Computed values

At the rev-vdW-DF2 level, Mo3Se4Te2 (P3m1) (at 4 GPa) shows a volume of 21.2 Å³ per atom.

At the rev-vdW-DF2 level, GeSe<sub>2</sub>Sn (P2<sub>1</sub>/c, #14) shows a volume of 25.4 Å³ per atom.

At the DFT-PBEsol level, FeCo<sub>2</sub>Al<sub>3</sub> intermetallic (P4/mmm, #123) shows a volume of 11.3 Å³ per atom.

At the rev-vdW-DF2 level, 2H-S<sub>2</sub>V shows a volume of 17.0 Å³ per atom.

According to SevenNet-0 (machine-learned potential), Cu<sub>4</sub>GeMg<sub>2</sub>S<sub>6</sub>Se<sub>2</sub>Si (Cm, #8) has a volume of 20.1 Å³ per atom.

At the DFT-HSE06 level, the cobalt zinc germanide Co<sub>6</sub>ZnGe (P4/mmm, #123) (spin polarisation off) shows a volume of 10.7 Å³ per atom.

At the DFT-PBEsol level, HfGe7N8O4 (Imm2) shows a volume of 13.7 Å³ per atom.

According to optB86b-vdW, O1-NiO<sub>2</sub> (P-3m1, #164) (remark: doubtful: it relaxed to a cell whose proportions differ from the given one's by over 8%) has a volume of 9.8 Å³ per atom.

At the DFT-PBEsol level, the potassium rhenium bromide KReBr<sub>6</sub> (R-3, #148) (-1% equibiaxial strain in (0001)) shows a volume of 31.3 Å³ per atom.

At the PBEsol0 level, the lithium strontium copper oxide LiSr<sub>2</sub>CuO<sub>4</sub> (P4/mmm, #123) shows a volume of 12.8 Å³ per atom.

According to MACE-MPA-0 (machine-learned potential), the chromium sulfide Cr<sub>7</sub>S<sub>8</sub> (C2/m, #12) (remark: not the ground state) has a volume of 15.6 Å³ per atom.

According to HSE06+D3(BJ), CSe2 (C2/c) has a volume of 28.2 Å³ per atom.

According to DFT-r2SCAN, BrF<sub>6</sub>Na (R-3m, #166) has a volume of 15.1 Å³ per atom.

At the DFT-PBEsol level, the iron iridium boride Fe<sub>2</sub>IrB<sub>3</sub> (R32, #155) shows a volume of 8.8 Å³ per atom.

According to DFT-PBEsol, the strontium telluride SrTe<sub>3</sub> (P-42<sub>1</sub>m, #113) (at a pressure of 2 GPa) has a volume of 29.6 Å³ per atom.

According to DFT-HSE06, Lu2Pd3ZnSi4 (P-4m2) has a volume of 16.6 Å³ per atom.

According to DFT-HSE06, the zinc gallium selenide ZnGa<sub>2</sub>Se<sub>4</sub> (Fd-3m, #227) (ε_[110] = -4.5%, uniaxial) has a volume of 21.5 Å³ per atom.

According to SCAN, MgZnS2 (P-4m2) (+1.5% biaxial strain in the (001) plane) has a volume of 21.1 Å³ per atom.

According to r²SCAN+rVV10+SOC, NbS (P-6m2) has a volume of 15.5 Å³ per atom. Measurements on it find a volume of 15.55 Å³/atom (diffraction).

At the DFT-PBEsol level, AsCa<sub>2</sub>Cs<sub>2</sub>P (P4mm, #99) shows a volume of 34.7 Å³ per atom.

According to GFN1-xTB (tight binding), the gallium aluminum arsenide Ga<sub>2</sub>AlAs<sub>3</sub> (I-4m2, #119) (-2.4% equibiaxial strain in (001)) has a volume of 22.7 Å³ per atom.

At the DFT-r2SCAN level, Au<sub>8</sub>In<sub>2</sub>Bi intermetallic (P-1, #2) (+0.8% equibiaxial strain in (100)) shows a volume of 20.3 Å³ per atom.

According to DFT-PBEsol, AgAuMg<sub>3</sub>RhY<sub>3</sub> (P-6, #174) has a volume of 21.7 Å³ per atom.

At the rVV10 level, 1T-Se<sub>2</sub>Sn shows a volume of 27.0 Å³ per atom. As measured, it has a volume of 25.73 Å³/atom (diffraction).

At the DFT-PBEsol level, Ca<sub>8</sub>Li<sub>6</sub>AlCd intermetallic (Cmmm, #65) shows a volume of 28.7 Å³ per atom.

According to DFT-PBEsol, Al<sub>2</sub>As<sub>3</sub>Bi<sub>3</sub>Ga<sub>4</sub> (P3m1, #156) has a volume of 27.1 Å³ per atom.

According to rev-vdW-DF2, the hafnium vanadium tin sulfide HfVSn<sub>2</sub>S<sub>8</sub> (P3m1, #156) has a volume of 21.4 Å³ per atom.

According to rev-vdW-DF2, GaS (R-3m) (+2% biaxial strain in the (10-10) plane) has a volume of 22.6 Å³ per atom. When unstrained GaS (P63/mmc) is measured, the volume is 21.57 Å³/atom (diffraction).

At the MEAM (force field) level, CSi<sub>4</sub> (Imm2, #44) shows a volume of 16.1 Å³ per atom.

At the SevenNet-l3i5 (machine-learned potential) level, O<sub>8</sub>SiY<sub>4</sub> (C2/m, #12) shows a volume of 14.1 Å³ per atom.

At the SevenNet-l3i5 (machine-learned potential) level, VPt<sub>2</sub>Al<sub>4</sub> intermetallic (R-3m, #166) (ε_[1-100] = +3%, uniaxial) (remark: not the ground state) shows a volume of 15.6 Å³ per atom.

At the DFT (LDA) level, B2 CdO (at a pressure of 3 GPa) shows a volume of 11.3 Å³ per atom. In experiments on CdO (Fm-3m) at ambient pressure, the volume is 12.94 Å³/atom (diffraction).